DFT results

Task: estimate the r2SCAN result for tetragonal Fe2MnAs (space group P4/mmm).
Answer: density 7.71 g/cm³, energy above competing phases 156 meV/atom, cohesive energy 3.92 eV/atom and states at Fermi level 0.68 per eV per atom

Task: estimate the PBEsol, quasi-harmonic to first order result for cubic Ga3ZnAs4 (space group P-43m).
Answer: mean linear thermal expansion at 300 K by PBEsol 6.9 10⁻⁶/K, mean linear thermal expansion from 300 to 1000 K by PBEsol 7.6 10⁻⁶/K, mean Grüneisen parameter at 300 K by PBEsol 0.78 and thermal pressure coefficient at 300 K by PBEsol 1.37 MPa/K

Q: What does r2SCAN give for Ca2Cu2I (space group P-6m2)?
A: The density is 4.30 g/cm³, the energy above competing phases is -9 meV/atom, the cohesive energy is 3.29 eV/atom and the states at Fermi level is 0.42 per eV per atom.

Task: estimate the r2SCAN result for trigonal Si5H3Cl (space group P3).
Answer: mean electron mass 0.36 electron masses

Q: What does r2SCAN give for KGeH3 (space group R3m)?
A: The density is 2.04 g/cm³, the energy above competing phases is 28 meV/atom and the cohesive energy is 2.50 eV/atom.

Q: What does r2SCAN+rVV10 give for BiO2 (space group C2/c)?
A: The energy of formation is -1.18 eV per atom.

Task: estimate the r2SCAN result for Cs3MgBr5 (space group I4/mcm).
Answer: computed band gap 4.57 eV

Q: What does HSE06 give for orthorhombic CdBiO2I (space group Cmc2_1)?
A: The computed band gap is 3.26 eV.
In the lab, CdBiO2I (alloy, I4/mmm) shows a band gap of 2.52 eV (nanostructure, optical absorption edge).

Q: What does r2SCAN give for orthorhombic RhSiP (space group Pmn2_1)?
A: The volume is 15.0 Å³ per atom.

Q: What does HSE06+D3 give for stibioclaudetite (SbAsO3)?
A: The energy of formation is -1.26 eV per atom.

Task: estimate the r2SCAN result for orthorhombic NiLaNH (space group Pmmm).
Answer: lowest optical vibration at Γ -34 cm⁻¹ and highest vibration at Γ, without the longitudinal shift 1154 cm⁻¹

Q: What does r2SCAN+rVV10 give for monoclinic TeBr2Cl2 (space group C2/c)?
A: The density is 3.78 g/cm³, the energy above competing phases is 7 meV/atom and the cohesive energy is 2.21 eV/atom.

Q: What does r2SCAN+rVV10 give for orthorhombic tin monosulfide (SnS) (space group Pmn2_1)?
A: The density is 4.71 g/cm³ and the cohesive energy is 3.74 eV/atom.
When SnS (Pnma) is measured, the cohesive energy is 682 kJ/mol (heats of formation). When SnS (orthorhombic, Pnma) is measured, the density is 5.2 g/cm³.

Q: What does PBEsol give for tetragonal CdMgCa (space group P4/nmm) (wavelength: 1000, thickness: 10)?
A: The yellowness b* is 12, the chroma C* is 12, the share of sunlight that a flat surface absorbs is 25 %, the transmittance of daylight through a film 10 nm thick is 45 %, the width of the hyperbolic range of photon energy is 0.00 eV and the contrast of the reflectance between polarisations at 1000 nm is 5 points.

Q: What does r2SCAN+rVV10 give for monoclinic AgLi4Cl5 (space group C2/m)?
A: The energy of formation is -1.82 eV per atom.

Q: What does r2SCAN+rVV10 give for triclinic RbSO4F (space group P-1)?
A: The static permittivity is 4.7.

Task: estimate the optB86b-vdW result for rhombohedral ordered Mg0.5Cd0.5Br2 (space group R-3m).
Answer: energy of formation -1.21 eV per atom

Task: estimate the r2SCAN result for trigonal ScCuS2 (space group P3m1) (temperature: 300).
Answer: free path beyond which half of the heat is carried at 300 K by the Boltzmann equation in r2SCAN 64.1 nm

Q: What does r2SCAN give for filled skutterudite Fe4ThP12?
A: The shear modulus is 151 GPa and the Young's modulus is 349 GPa.

Q: What does r2SCAN+rVV10 give for cubic Pb12ZrK16O4 (space group P-43n)?
A: The energy of formation is -0.79 eV per atom.

Q: What does DD-RSH-CAM with spin-orbit coupling give for tetragonal CdBr2F8 (space group P4/mcc)?
A: The computed band gap is 6.93 eV.

Task: estimate the r2SCAN+rVV10 result for c-boron arsenide.
Answer: volume 13.6 Å³ per atom
Experiment gives it a volume of 13.63 Å³/atom (diffraction).

Task: estimate the r2SCAN+rVV10 result for Cs2SnH2Cl4 (space group C2/m).
Answer: density 3.41 g/cm³, energy above competing phases 84 meV/atom and cohesive energy 3.06 eV/atom

Task: estimate the an independent-particle absorption spectrum (r2SCAN+rVV10, shifted to HSE06's gap) result for hexagonal CuCa2PBr2 (space group P6_3/mmc).
Answer: birefringence at 589 nm 0.447, refractive index at 589 nm 2.58 and computed height of the onset of absorption above the band gap 0.72 eV

Q: What does r2SCAN+rVV10 give for orthorhombic MgRbHF2 (space group Pmma)?
A: The volume is 13.3 Å³ per atom.

Q: What does r2SCAN+D4 give for monoclinic tellurium dichloride (TeCl2) (space group P2_1/m)?
A: The lowest optical vibration is 23 cm⁻¹, the highest vibration at Γ, with the longitudinal shift is 362 cm⁻¹, the total width of the hyperbolic ranges is 209 cm⁻¹ and the lowest polar vibration is 23 cm⁻¹.

Task: estimate the optB86b-vdW result for triclinic In2Tl3Cl7 (space group P1).
Answer: net moment 0.00 μB per atom

Task: estimate the PBEsol result for orthorhombic Al3Ga2Pt3Si (space group Imm2).
Answer: density 9.15 g/cm³ and states at Fermi level 0.36 per eV per atom

Q: What does r2SCAN+rVV10 give for monoclinic Al3Lu2LiC4 (space group Pm)?
A: The energy of formation is -0.47 eV per atom.

Task: estimate the r2SCAN result for Pd2CuH3 (space group R3m).
Answer: density 8.73 g/cm³, cohesive energy 3.21 eV/atom and states at Fermi level 0.175 per eV per atom

Q: What does r2SCAN give for CaNiGaGe (space group Cmcm)?
A: The net moment is 0.00 μB per atom.

Q: What does r2SCAN+rVV10 with independent particles and G0W0's gap, at long wavelengths give for orthorhombic SnNaTeI (space group Pmm2) (gap: G0W0, wavelength: 1064, thickness: 500)?
A: The long-wave refractive index by independent particles is 4.11 and the long-wave birefringence by independent particles is 1.498.